Calculated properties

Cr0.25Mn0.75As (No. 194), configurationally random alloy
functional: DFT-r2SCAN
mean atomic volume: 17.4 A^3/atom

MgNi2O4 (No. 88)
functional: DFT-r2SCAN
mean atomic volume: 9.9 A^3/atom

Fe0.25In0.75PO4 (Cmcm), random alloy
functional: r2SCAN+U
mean atomic volume: 11.8 A^3/atom

Br8Cu2Te (No. 12)
functional: r2SCAN+rVV10
mean atomic volume: 31.1 A^3/atom

Sr4Hf2.714Ti0.286O10 (No. 139), configurationally random alloy
functional: DFT-r2SCAN
mean atomic volume: 14.2 A^3/atom

Ni1.167Zn1.833V2O8 (No. 64), configurationally random alloy
functional: r2SCAN+U
mean atomic volume: 10.9 A^3/atom

Se2Yb (No. 129)
functional: DFT-r2SCAN
mean atomic volume: 22.7 A^3/atom

Nb0.5V0.5Si2 (P6222), random alloy
functional: DFT-r2SCAN
mean atomic volume: 13.6 A^3/atom

SrHf0.5Sn0.5O3 (No. 140), configurationally random alloy
functional: DFT-r2SCAN
remark: The cell didn't keep the structure that is given, since the atoms of one kind of site moved 0.32 Å together, so its values are those of a distorted form
mean atomic volume: 13.5 A^3/atom

S3ScTl3 (No. 11)
functional: r2SCAN+rVV10
mean atomic volume: 26.1 A^3/atom

Sb8Te3 (No. 166)
functional: r2SCAN+rVV10
mean atomic volume: 31.6 A^3/atom

Mo0.619Cr0.381Si2 (No. 180), configurationally random alloy
functional: DFT-r2SCAN
mean atomic volume: 12.7 A^3/atom

Ge4SSe3 (No. 2)
functional: r2SCAN+rVV10
mean atomic volume: 23.0 A^3/atom

Pt2Si1.5Sn1.5 (No. 194), configurationally random alloy
functional: DFT-r2SCAN
mean atomic volume: 18.9 A^3/atom

Hf(S0.2405Se0.7595)2 (No. 164), configurationally random alloy
functional: r2SCAN+rVV10
mean atomic volume: 24.6 A^3/atom

IO3ScSr2 (No. 129)
functional: r2SCAN+rVV10
mean atomic volume: 19.4 A^3/atom

Ba3NiO9Sb2 (No. 194)
functional: r2SCAN+U
mean atomic volume: 14.3 A^3/atom
measured: Ba3NiO9Sb2 (P63mc): volume 14.15 Å³/atom (diffraction)

C4F12N2O8S4Zn (No. 14)
functional: r2SCAN+rVV10
mean atomic volume: 12.3 A^3/atom
measured: volume 13.41 Å³/atom (153 K, diffraction)

Ba20Ga5Ir7O44 (No. 6)
functional: DFT-r2SCAN
mean atomic volume: 16.1 A^3/atom

ClIPa (No. 12)
functional: r2SCAN+rVV10
mean atomic volume: 29.2 A^3/atom

Pd3S (Cmcm)
functional: DFT-r2SCAN
mean atomic volume: 15.8 A^3/atom

La2MgRh0.5Ti0.5O6 (No. 14), configurationally random alloy
functional: DFT-r2SCAN
mean atomic volume: 12.3 A^3/atom

CuP2O6 (C2/c)
functional: DFT-r2SCAN
mean atomic volume: 11.9 A^3/atom
measured: volume 11.86 Å³/atom (diffraction)

Sr0.938Ni0.062O (Fm-3m), random alloy
functional: DFT-r2SCAN
mean atomic volume: 17.0 A^3/atom

BrHTeTh (No. 160)
functional: r2SCAN+rVV10
mean atomic volume: 26.4 A^3/atom

As3I7Se (No. 8)
functional: r2SCAN+rVV10
mean atomic volume: 34.9 A^3/atom

Mo15S19 (No. 176)
functional: DFT-r2SCAN
mean atomic volume: 20.8 A^3/atom
measured: volume 20.46 Å³/atom (diffraction)

C7H11MnN2O4P (No. 4)
functional: r2SCAN+rVV10
mean atomic volume: 9.2 A^3/atom

(Bi0.625As0.375)2S3 (No. 62), configurationally random alloy
functional: r2SCAN+rVV10
mean atomic volume: 24.5 A^3/atom

HfN4Zr4 (No. 87)
functional: DFT-r2SCAN
mean atomic volume: 13.3 A^3/atom

CoS4Ta (No. 31)
functional: r2SCAN+rVV10
mean atomic volume: 18.4 A^3/atom

N4SiTi6 (No. 63)
functional: DFT-r2SCAN
mean atomic volume: 11.1 A^3/atom